Within PET-OMAD-S (machine-learned potential), Nb2Al3 [No. 43] is found to have a ΔEf of -0.33 eV per atom.

Within HSE06, Rb2CdCl2Br2 [No. 139] is found to have a softest optical mode frequency at q = 0 (negative if unstable) of 40.64 1/cm.

SnHfSi2O7 [No. 5] was studied in SevenNet-0 (machine-learned potential), where its softest optical mode frequency at q = 0 (negative if unstable) equals 38.13 1/cm.

Nb2CSb MAX phase was studied in LDA, where its electronic density of states near the Fermi level (within about 0.2 eV) equals 0.554 states/eV per atom.

In3GaSe3S [No. 8] (under 6 GPa pressure) was studied in rVV10, where its volume per atom equals 25.0 Å³ per atom.

Within PBEsol, ReTiMoS6 [No. 156] (remark: doubtful: it includes the strain energy of another functional's geometry) is found to have a ΔEf of -0.92 eV per atom.

SrCO3 [No. 160] (uniaxial strain ε = +2% along [1-100]) was studied in MACE-MPA-0 (machine-learned potential), where its volume per atom equals 13.8 Å³ per atom. When unstrained SrCO3 (Pnma) is measured, the volume is 12.84 Å³/atom (diffraction).

Rb2TeBr3Cl3 [No. 8] was studied in PBEsol, where its ΔEf equals -1.27 eV per atom.

LaNiSb [No. 216] (constrained to the LuNiSb lattice) was studied in LDA, where its largest local magnetic moment (spin contribution) equals 0.000 Bohr magnetons.

Zn3Ru [No. 194] was studied in PBEsol+SOC, where its electronic density of states near the Fermi level (within about 0.2 eV) equals 0.424 states/eV per atom.

CuIn4AlSe8 [P-42m] was studied in LDA, where its ΔEf equals -0.54 eV per atom.

RbSr3ZnPAs2 [Pmm2] was studied in r2SCAN, where its ΔEf equals -0.80 eV per atom.

Within r2SCAN+rVV10, Mg2Mn2SiGe [Imma] (remark: not the ground state) is found to have a calculated band gap of 0.00 eV.

MgTlBiCl6 [No. 149] was studied in r2SCAN, where its softest optical mode frequency at q = 0 (negative if unstable) equals 26.05 1/cm.

Within r2SCAN, La4Cu3Zn [No. 123] (under 8 GPa pressure) is found to have a softest optical mode frequency at q = 0 (negative if unstable) of 41.87 1/cm.

ScV3N4 [No. 65] was studied in r2SCAN, where its volume per atom equals 9.2 Å³ per atom.

Within HSE06, AgAlSe2 [No. 156] (uniaxial strain ε = +0.5% along [1-100]) is found to have a mean lateral strain ε_lat of -0.132 %.

CaCo2Si2 [No. 139] (+2.4% (001) biaxial strain) was studied in LDA, where its volume per atom equals 14.6 Å³ per atom.

Within DD-PBE0, GaAlAs2 [No. 25] (constrained to the GaAlP2 lattice) is found to have a calculated band gap of 1.65 eV.

Within HSE06, MgCuIn [No. 216] is found to have a ΔEf of -0.09 eV per atom.

Within HSE06, Fr3CsBr4I4 [No. 38] (remark: without LO-TO splitting) is found to have a highest phonon wavenumber at q = 0 (without LO–TO splitting) of 214 1/cm.

Within r2SCAN, TaTiHf2Nb2Si4 [No. 10] is found to have an average nearest-neighbor distance around Nb (CN = 6) of 2.666 angstrom and an average nearest-neighbor distance around Hf (CN = 6) of 2.703 angstrom.

Within GAM, In3GaN2As2 [No. 8] (remark: without LO-TO splitting) is found to have a highest phonon wavenumber at q = 0 (without LO–TO splitting) of 466 1/cm.

Within HSE06+D3(BJ), Te4Sb3AsI4 [Cm] is found to have a calculated Eg (direct) of 1.234 eV.